DFT results

Sc2ZnSiO6 [P21/c]; rigid-ion Morse (force field); bulk elastic modulus: 182 GPa
AsMo2P [P-6m2]; MACE-MPA-0 (machine-learned potential); bulk elastic modulus: 216 GPa
Ba2O6ScTa [P4/mmm], P4/mmm atomic arrangement with 67% mixed pairs; MACE-MPA-0 (machine-learned potential); bulk elastic modulus: 144 GPa
AsCd2H [P4/mmm]; DFT (PBE); bulk elastic modulus: 60 GPa
GaInP2 [P3m1]; PET-OMat-S (machine-learned potential); bulk elastic modulus: 66 GPa
N4NbTi3 [Pm-3m]; WC; bulk elastic modulus: 303 GPa
F9Lu2Y [P-3m1]; DFT (PBEsol); bulk elastic modulus: 90 GPa
InTe [P63/mmc]; PBE+D3; bulk elastic modulus: 43 GPa [expt.: InTe (I4/mcm): bulk modulus 28.7 GPa (high-pressure diffraction)]
Hf2SSe5Zr [P3m1]; PET-OMat-S+D3(BJ) (machine-learned potential); bulk elastic modulus: 41 GPa
Lu2NbSc [Pmm2]; PET-OMat-S (machine-learned potential); bulk elastic modulus: 64 GPa
ClINi [R3m]; PBE+D3(BJ); bulk elastic modulus: 27 GPa
Ta [Im-3m]; EAM (force field); bulk elastic modulus: 192 GPa [expt.: bulk modulus 194 GPa (bcc, isothermal, Birch-Murnaghan fit, static compression)]
C2CuMn7 [P4/mmm]; MACE-MPA-0 (machine-learned potential); bulk elastic modulus: 138 GPa
Ga4Se3S [Pm]; SevenNet-l3i5+D3(BJ) (machine-learned potential); bulk elastic modulus: 34 GPa
C2GeSi3 [P63mc]; PET-OMat-S (machine-learned potential); bulk elastic modulus: 136 GPa
K3NaO8Se2 [P-3m1], same cell size and shape as K3NaS2O8; SevenNet-0+D3(BJ) (machine-learned potential); bulk elastic modulus: 53 GPa
h-MgO; PET-OMAD-S (machine-learned potential); bulk elastic modulus: 128 GPa [expt.: MgO (Fm-3m): bulk modulus 162.2 GPa (298 K, isothermal)]
As2Ga4NSb [Pmm2]; PET-OMat-S (machine-learned potential); bulk elastic modulus: 63 GPa
2H-CSi [P63mc], input structure: wurtzite (B4); MEAM (force field); bulk elastic modulus: 229 GPa [expt.: CSi (zinc blende (3C, beta), F-43m): bulk modulus 225 GPa (quoted earlier experiment)]
GdPtSn2 [P4/mmm]; MACE-MPA-0 (machine-learned potential); bulk elastic modulus: 82 GPa
Al4InSb5 [Cm]; SevenNet-l3i5 (machine-learned potential); bulk elastic modulus: 43 GPa
CuHf [Pm-3m]; DFT (PBEsol); bulk elastic modulus: 138 GPa
cubic BaO3Zr; SevenNet-l3i5 (machine-learned potential); bulk elastic modulus: 149 GPa
BaSr2Ru3O9 [Cmmm]; SevenNet-l3i5 (machine-learned potential); bulk elastic modulus: 164 GPa
TiGeO4 [Cmmm]; DFT (PBE); bulk elastic modulus: 200 GPa
wurtzite TeZn; DFT (PBEsol); bulk elastic modulus: 50 GPa [expt.: TeZn (F-43m): bulk modulus 51 GPa]
GaYN2 [P-6m2]; DFT (PBE); bulk elastic modulus: 122 GPa
Cd5S3Se2 [I-4m2]; DFT (PBEsol); bulk elastic modulus: 58 GPa
Cu4PAs [P4mm]; MACE-MPA-0 (machine-learned potential); bulk elastic modulus: 120 GPa
Al [Fm-3m]; DFT (r2SCAN); bulk elastic modulus: 93 GPa [expt.: bulk modulus 70 GPa]
Al2AsSb [F-43m]; PET-OMAD-S+D3(BJ) (machine-learned potential); bulk elastic modulus: 60 GPa
AgAu3Sn4 [R3]; PET-OMAD-S (machine-learned potential); bulk elastic modulus: 81 GPa